DFT results

## NbCo3 (space group P63mc)
PBEsol results
ΔEf: -0.13 eV per atom
measured: NbCo3 (phase not stated): formation enthalpy = -0.153 eV/atom (298 K)

## rutile zinc(II) fluoride (space group P42/mnm)
revPBE results
remark: without LO-TO splitting
highest Γ-point phonon frequency: 460 cm⁻¹
measured: highest zone-centre phonon = 522 cm⁻¹ (rutile, B2g Raman)

## L21 Ni2ZrSn
r2SCANh results
volume per atom: 15.2 Å^3/atom
measured: volume = 15.45 Å³/atom (diffraction)

## B20 CoSi (space group P213)
LAK results
volume per atom: 10.9 Å^3/atom

## Ca4GdO(BO3)3 (space group Cm)
vdW-DF3-opt2 results
bulk modulus B: 105 GPa

## lead hexaferrite (space group P63/mmc)
r2SCAN results
cohesion energy: 5.17 eV per atom

## Cd1 Cs2 Se8 Sn3 (space group P212121), structure relaxed with r2SCAN+rVV10
B3LYP results
remark: it relaxed far from the starting structure
computed VBM–CBM gap: 2.30 eV
measured: band gap = 2.16 eV (orthorhombic)

## β-lithium metagallate, r2SCAN-optimized structure
HSE06 results
computed minimum direct band gap: 5.09 eV
measured: band gap = 5.6 eV (powder, optical band gap)

## Ni31Si12 (space group P321)
rev-vdW-DF2 results
a-axis length: 6.645 Å
cell parameter along the c axis: 12.235 Å
measured: a = 6.671, c = 12.288 Å (hexagonal, X-ray diffraction)

## huntite-type yttrium aluminium borate
SCAN results
shear modulus (isotropic average): 92.4 GPa
orientation-averaged Young's modulus: 241 GPa
Poisson's ratio of a randomly oriented polycrystal: 0.307
C11: 426 GPa
C12: 217 GPa
C13: 100 GPa
measured: C11 = 404.7 GPa (295 K, ultrasonic pulse-echo), C12 = 211.4 GPa (295 K, ultrasonic pulse-echo), C13 = 97.5 GPa (295 K, ultrasonic pulse-echo)

## inverse spinel magnesium thioindate (space group Imma)
PBEsol results
a-axis length: 7.627 Å
cell parameter along the c axis: 10.680 Å

## cadmium dichloride (space group R-3m)
PET-OMAD, harmonic, on a structure that the potential relaxed and DFT didn't results
remark: without LO-TO splitting
highest Γ-point phonon frequency: 215 cm⁻¹

## perovskite potassium trifluoromagnesate (space group Pm-3m)
AM05 results
shear modulus (isotropic average): 44.2 GPa
orientation-averaged Young's modulus: 109 GPa
Poisson's ratio of a randomly oriented polycrystal: 0.230
C11: 126 GPa
C12: 37.7 GPa
C13: 37.7 GPa
measured: shear modulus = 47 GPa (cubic perovskite), Poisson's ratio = 0.234 (cubic perovskite, 298 K, Hill average of single-crystal elastic constants, ultrasonic pulse), C11 = 138.5 GPa (298 K, ultrasonic pulse superposition), C12 = 44.1 GPa (298 K, ultrasonic pulse superposition)

## Bi1 Er1 O9 W2 (space group Pnma)
vdW-DF3-opt2 results
volume per atom: 13.6 Å^3/atom
measured: volume = 13.79 Å³/atom (293 K, diffraction)

## molybdenum(II) iodide (space group Cmce)
PBE results
remark: it relaxed far from the starting structure
total magnetic moment per atom: 0.00 μ_B/atom

## manganese bismuth telluride (space group R-3m)
vdW-DF3-opt2 results
a-axis length: 4.313 Å
cell parameter along the c axis: 40.852 Å
measured: a = 4.324, c = 40.888 Å (295 K, X-ray powder diffraction)

## A15 Mo3Ga (space group Pm-3n)
r2SCAN results
volume per atom: 15.1 Å^3/atom
measured: volume = 15.06 Å³/atom (65 K, diffraction)

## zirconium tin carbide MAX phase
rev-vdW-DF2 results
volume per atom: 17.9 Å^3/atom

## uranium trisilicide (space group Pm-3m)
MS2 results
total magnetic moment per atom: 0.00 μ_B/atom

## germanium
MS2 results
shear modulus (isotropic average): 54.9 GPa
orientation-averaged Young's modulus: 132 GPa
Poisson's ratio of a randomly oriented polycrystal: 0.204
C11: 128 GPa
C12: 47.3 GPa
C13: 47.3 GPa
measured: shear modulus = 53.82 GPa (298 K, quasi-isotropic), Young's modulus = 132 GPa, Poisson's ratio = 0.27 (298 K), C11 = 129 GPa (single crystal, 300 K), C12 = 48 GPa (diamond)

## In1 Na1 Te2 (space group I4/mcm)
SCAN results
ΔEf: -0.68 eV per atom

## Cs2 Hg1 Se8 Sn3 (space group P212121)
AM05 results
a-axis length: 8.073 Å
b-axis lattice constant: 13.568 Å
cell parameter along the c axis: 18.720 Å
measured: a = 7.92, b = 12.666, c = 18.538 Å (293 K, diffraction, on the paper's own axes)

## LiN3 (space group C2/m)
HSEsol results
shear modulus (isotropic average): 18.6 GPa
orientation-averaged Young's modulus: 48.1 GPa
Poisson's ratio of a randomly oriented polycrystal: 0.293
C11: 72.7 GPa
C12: 21.3 GPa
C13: 15.7 GPa

## columbium
r2SCAN results
C33: 253 GPa
C44: 12.1 GPa
C66: 12.1 GPa
measured: C44 = 28.7 GPa (single crystal, 300 K)

## AlB2-type NbB2 (space group P6/mmm)
r2SCAN results
a-axis length: 3.103 Å
cell parameter along the c axis: 3.322 Å
measured: a = 3.089, c = 3.303 Å (ε, hexagonal)

## tetragonal erbium(III) phosphate
PBE0 results
ΔEf: -3.22 eV per atom
measured: formation enthalpy = -1985 kJ/mol (powder, 298 K, oxide-melt drop solution calorimetry)

## Heusler Ni2HfSn
PBE+D3 results
volume per atom: 15.0 Å^3/atom
measured: volume = 15.19 Å³/atom (diffraction)

## B1 ytterbium(II) telluride
r2SCAN+rVV10 results
remark: the same as its TO mode, since it is a metal in this method
ωLO(Γ): 123 cm⁻¹
measured: zone-centre LO phonon = 145 cm⁻¹ (IR)

## Ti2AlC MAX phase (space group P63/mmc)
vdW-DF3-opt2 results
C33: 279 GPa
C44: 113 GPa
C66: 123 GPa

## TbIG garnet
rVV10 results
bulk modulus B: 153 GPa

## LaB6 (space group Pm-3m)
PBEsol results
ΔEf: -0.56 eV per atom
measured: formation enthalpy = -400.4 kJ/mol, or -0.5928 eV/atom (298 K, solution calorimetry in Pt)

## D022 titanium trialuminide
PET-OMat (a learned potential that was trained on PBE), at its own relaxed structure and not DFT's results
volume per atom: 15.8 Å^3/atom